Calculated properties

monoclinic Co$_3$Cu$_2$ (space group C2/m) (+0.8% biaxial strain in the (100) plane) was studied in AM05, where its volume equals 10.7 Å3/atom.
Within PBE+D3, AuAlO2 (space group R-3m) (at 3 GPa) is found to have a volume of 10.8 Å3/atom.
Within PW91, trigonal Cs$_4$BiTaBr$_{12}$ (space group P$\bar{3}$m1) is found to have a ΔH$_f$ of -1.61 eV per atom.
tetragonal CsPbFBr$_2$ (space group P4/mmm) was studied in LDA (remark: doubtful; without LO-TO splitting), where its ω$_{max}$(Γ) equals 210 cm^-1.
Within LAK, orthorhombic ordered Ga$_{1.5}$Al$_{0.5}$NAs (space group Cmm2) (on the lattice of Ga3AlN2P2) is found to have a theoretical band gap E$_g$ of 0.00 eV.
monoclinic Mn$_5$S$_8$ (space group C2/m) was studied in TPSS, where its density of electronic states g(E) within roughly 0.4 eV on either side of the Fermi level equals 0.596 states/eV per atom, its electron spin polarization in an energy window around E$_F$ equals -0.62 % and its maximum spin magnetic moment on a single atom equals 2.248 μB.
Within r²SCAN+rVV10, rhombohedral WTi$_4$C$_5$ (space group R$\bar{3}$m) (+3% biaxial strain in the (10-10) plane) is found to have a volume of 10.6 Å3/atom.
monoclinic HgZn$_5$S$_4$Se$_2$ (space group Cm) (+0.5% biaxial strain in the (001) plane) was studied in r²SCAN, where its longest Hg–X distance (X = first-shell neighbor) equals 2.630 angstrom and its relative change in the (001) interplanar spacing equals -0.323 %.
Pb5S3Te2 (space group R-3m) was studied in GGA-PBE, where its volume equals 30.2 Å3/atom.
layered perovskite Sr$_2$MoO$_4$ (space group I4/mmm) (at 3 GPa) was studied in SevenNet-l3i5 (machine-learned potential), where its volume equals 14.7 Å3/atom.
Within GGA-PBEsol, rhombohedral TiMoCSi (space group R3m) is found to have a density of electronic states g(E) within roughly 0.2 eV on either side of the Fermi level of 0.786 states/eV per atom and a mean carrier speed at the Fermi energy of 3.570 10⁵ m/s.
tetragonal Ba$_2$HfO$_4$ (space group I4/mmm) was studied in GW (G₀W₀@PBE), where its theoretical band gap E$_g$ equals 4.69 eV.
Within PBE+D3(BJ), Zr4S5SeTe2 (space group P3m1) (at 2 GPa) is found to have a density of electronic states g(E) within roughly 0.4 eV on either side of the Fermi level of 0.489 states/eV per atom.
trigonal ordered Hf$_{0.5}$Zr$_{0.5}$SSe (space group P3m1) was studied in LDA, where its theoretical band gap E$_g$ equals 0.34 eV.
PbAsO3 (space group Fm-3m) (at 8 GPa) was studied in MACE-MPA-0 (machine-learned potential) (remark: without LO-TO splitting), where its ω$_{max}$(Γ) equals 507 cm^-1.
Within SevenNet-0 (machine-learned potential), orthorhombic ordered Hf$_{0.25}$Zr$_{0.5}$Ti$_{0.25}$O$_2$ (space group Pmm2) is found to have a ΔH$_f$ of -3.25 eV per atom.
Within r²SCAN, paraelectric cesium dihydrogen phosphate (-4.5% uniaxial strain along [001], other dimensions held) is found to have a theoretical E$_g$^dir of 6.320 eV.
Within GLLB-SC, monoclinic ordered Cd$_{0.25}$Mg$_{0.5}$Zn$_{0.25}$S$_{0.75}$Se$_{0.25}$ (space group Cm) (+2.4% biaxial strain in the (001) plane) is found to have an electron band mass of 0.23 m0.
monoclinic La$_2$Ru$_3$Fe$_3$Si$_4$ (space group P2/m) was studied in GGA-PBEsol, where its volume equals 15.3 Å3/atom.
Within GGA-PBEsol, LaFeSi (space group P4/nmm) (at 5 GPa) is found to have a volume of 18.0 Å3/atom.
Within GGA-PBEsol, orthorhombic Sc$_2$In$_3$AlN$_6$ (space group Amm2) (+3% uniaxial strain along [010], other dimensions held) is found to have an electron band mass of 0.17 m0.
In the lab, CuAl2O4 (Fd-3m) shows a volume of 9.40 Å³/atom (diffraction). Within GGA-PBE, copper aluminate spinel is found to have a volume of 9.7 Å3/atom.
cubic barium zirconate (-2.4% uniaxial strain along [110]) was studied in GGA-PBEsol, where its electron band mass equals 0.46 m0.
Within r²SCAN, tetragonal TiSiN (space group I4$_1$md) (+1.6% biaxial strain in the (001) plane, other dimensions held) is found to have a density of electronic states g(E) within roughly 0.2 eV on either side of the Fermi level of 0.246 states/eV per atom, an electron spin polarization in an energy window around E$_F$ of 37.28 %, a maximum spin magnetic moment on a single atom of 0.758 μB, a strain energy of 6.316 meV/atom and a mean in-plane normal stress in the tension-positive convention of 5.495 GPa.
Within GGA-PBEsol, hexagonal Ga$_3$V$_3$N$_8$ (space group P$\bar{6}$) (+1.6% uniaxial strain along [11-20]) is found to have a volume of 12.9 Å3/atom.
Within r²SCAN, Ga3AsP2O12 (space group C2) (-0.8% biaxial strain in the (100) plane) is found to have a wavenumber of the lowest-lying optical phonon at the Brillouin zone centre (negative if imaginary) of 51.39 cm^-1, an average ε$_∞$ of 2.715 and a direction-averaged n(0) of 1.648.
Within GGA-PBEsol, orthorhombic Fe$_2$RuPd (space group Pmmm) is found to have a volume of 12.6 Å3/atom.
NaAg4Sn2 (space group R-3m) was studied in PBE+D3(BJ) (remark: doubtful: it includes the strain energy of another functional's geometry), where its ΔH$_f$ equals 0.01 eV per atom.
PbSi4CGe4 (space group R3m) was studied in r²SCAN+rVV10 (remark: doubtful: it includes the strain energy of another functional's geometry), where its ΔH$_f$ equals 0.42 eV per atom.
Within GGA-PBE, PdNi5 (space group R32) (spins ferromagnetic) is found to have a ΔH$_f$ of 0.06 eV per atom.
tetragonal GaAl$_2$ (space group I4/mmm) (at 5 GPa) was studied in GGA-PBEsol, where its volume equals 15.5 Å3/atom.
Within revTPSS, tetragonal Na$_3$Zr$_3$In$_2$C$_2$ (space group P$\bar{4}$m2) is found to have a theoretical band gap E$_g$ of 0.00 eV.